## Al4P3As (R3m), (11-20) surface, 3.9 Å film
DFT (LDA) results
IP: 6.1 eV

## GeSiN2O(010) slab (Cm, no. 8), 8.9-Å-thick slab
HSEsol results
IP: 7.5 eV

## orthorhombic tridymite (SiO2) (C2221), (110) surface, 4.4 Å film
PBEsol+D3 results
IP: 8.1 eV
measured: SiO2 (amorphous): ionisation energy 9.4 eV

## PtS2 (platinum disulfide) (P-3m1, no. 164), two-dimensional structure, 2 monolayers
hybrid DFT (HSE06) results
IP: 6.0 eV

## MgTe3 (P-421m), (100) surface, 15.5 Å film
DFT-PBEsol results
remark: doubtful: the cells may differ in a second way, such as a distortion that only some of them made, so their differences needn't come from the stated change
IP: 4.8 eV

## HfO2 (hafnium oxide), slab model of the (100) surface, about 8 Å thick, with sulfur in place of the outermost oxygen
HSE06@PBE results
IP: 7.2 eV

## AlBN2 (P3m1), (11-20) surface, 5.7 Å film
DFT-PBEsol results
IP: 5.1 eV

## SnGeO4(100) slab (P-421m, no. 113), 4.6-Å-thick slab
PBE0@PBE results
IP: 10.2 eV

## Ta3N5 (tantalum(V) nitride), slab model of the (001) surface, thickness t ≈ 10 Å
DFT-PBE results
IP: 4.7 eV

## GeO (germanium monoxide), two-dimensional structure
hybrid DFT (HSE06) results
IP: 6.3 eV

## Sc2S3 (scandium(III) sulfide) (C2/m, no. 12), (010) slab, 10.9-Å-thick slab
DFT-PBEsol results
IP: 5.5 eV

## theta-Al2O3 (C2/m), (100) surface, 17.2 Å film
DFT-PBEsol results
IP: 6.9 eV

## lithium gold iodide LiAuI4 (P21/c, no. 14), two-dimensional structure, 2 monolayers
HSE06@PBE results
IP: 6.6 eV

## wurtzite mercury telluride(10-10) slab, 4.0-Å-thick slab
DFT-PBEsol results
IP: 5.0 eV
measured: HgTe (F-43m): ionisation energy 5.5 eV (photoelectric threshold)

## Bi2TeSe (R-3m), (11-20) surface, 4.7 Å film
DFT-PBEsol results
IP: 4.5 eV

## antifluorite potassium hexachloroplatinate(111) slab (Fm-3m, no. 225), 5.8-Å-thick slab
DFT (LDA) results
IP: 6.7 eV

## KHS (potassium hydrosulfide) (P21/m, no. 11), (110) slab, 9.5-Å-thick slab
hybrid DFT (HSE06) results
IP: 5.4 eV

## chalcopyrite zinc silicon phosphide(110) slab, 5.7-Å-thick slab
DFT-PBE results
IP: 5.5 eV

## Ga4Se3S, sheet
hybrid DFT (HSE06) results
remark: doubtful
IP: 6.5 eV

## SnPtS2Se2 (C2/m), sheet, 2 layers
vdW-DF2 results
IP: 6.1 eV

## intermetallic NbCoSn(110) slab (F-43m, no. 216), 8.3-Å-thick slab
DFT-PBEsol results
IP: 4.4 eV

## rock-salt tin selenide(001) slab (Fm-3m, no. 225), 9.0-Å-thick slab
DFT-PBE results
IP: 4.0 eV
measured: SnSe (orthorhombic (GeS-type, Pnma)): ionisation energy 4.92 eV ((100) face, XPS secondary cut-off)

## InSb3Se3Te3 (Cm), sheet, 1 layer
r²SCAN+D4 results
remark: doubtful
IP: 5.5 eV

## t-zirconia(101) slab, 8.8-Å-thick slab
DFT (LDA) results
IP: 6.9 eV